| formula | symmetry | system | lab value | method | remark | result |
|---|---|---|---|---|---|---|
| Ni3Co3Ga2 | Pmmm | +1.2% biaxial strain in the (001) plane | - | hybrid DFT (HSE06) | doubtful: it relaxed to a cell whose proportions differ from the given one's by over 8% | volume 12.1 Å³/atom |
| monoclinic Ag3Rh3Co6Al4 | #8 | - | - | DFT (LDA) | doubtful: it includes the strain energy of another functional's geometry | formation energy -0.15 eV/atom |
| low cristobalite (SiO2) | - | - | volume 14.27 Å³/atom (diffraction) | DFT-PBEsol | - | volume 14.8 Å³/atom |
| TaW2S2Se4 | P3m1 | - | - | r2SCAN+D3(BJ) | - | density of states within about 0.2 eV of the Fermi level 0.298 states/eV per atom |
| rhombohedral ScGe2BiS5 | #160 | - | - | optPBE-vdW | - | calculated smallest direct gap 0.482 eV |
| monoclinic TaNb2Si3Ge3 | #5 | - | - | SOGGA11 | - | volume 15.9 Å³/atom |
| orthorhombic Ba2Sr2Se3Te | #47 | +2% biaxial strain in the (001) plane, other dimensions held | - | DFT-PBEsol | - | hole mass (harmonic mean over directions) 0.392 m_e; energy relative to the unstrained cell 6.881 meV/atom; mean in-plane stress, positive in tension 1.723 GPa |
| monoclinic Co2Cu5Ni5 | #12 | - | - | SevenNet-0 (machine-learned potential) | - | bulk modulus 181 GPa |
| Li2HPS4 | P1 | - | - | DFT-PBEsol | doubtful | mean electron effective mass 1.29 m_e |
| monoclinic Ag3POSe3 | #8 | - | - | optB88-vdW | - | volume 23.2 Å³/atom |
| rhombohedral ordered Cd0.6Mg0.4Te | #160 | +1.6% biaxial strain in the (0001) plane | - | DFT (r2SCAN) | - | lattice constant a 4.686 Å; lattice constant c 55.69 Å; density 4.816 g/cm³; mean distance to the nearest neighbour 2.826 Å; shortest distance from Te to its first shell of neighbours 2.797 Å; longest distance from Te to its first shell of neighbours 2.857 Å |
| Ag3SeO3F3 | R3 | - | - | DFT-PBEsol | - | lowest optical phonon at the zone centre (negative if imaginary) -106.9 cm⁻¹ |
| orthorhombic CdMnSSe | #25 | spins alternating (010) planes | - | DFT-PBEsol | - | volume 23.9 Å³/atom |
| Sn2Si7C | R3m | - | - | DFT-PBEsol | - | formation energy 0.23 eV/atom |
| hexagonal Mg2Ga2O5 | #194 | - | - | TASK | - | median energy of the optical transitions 12.12 eV |
| hexagonal Ti2FeN | #194 | - | - | DFT (r2SCAN) | doubtful | lowest optical phonon at the zone centre (negative if imaginary) 51.14 cm⁻¹ |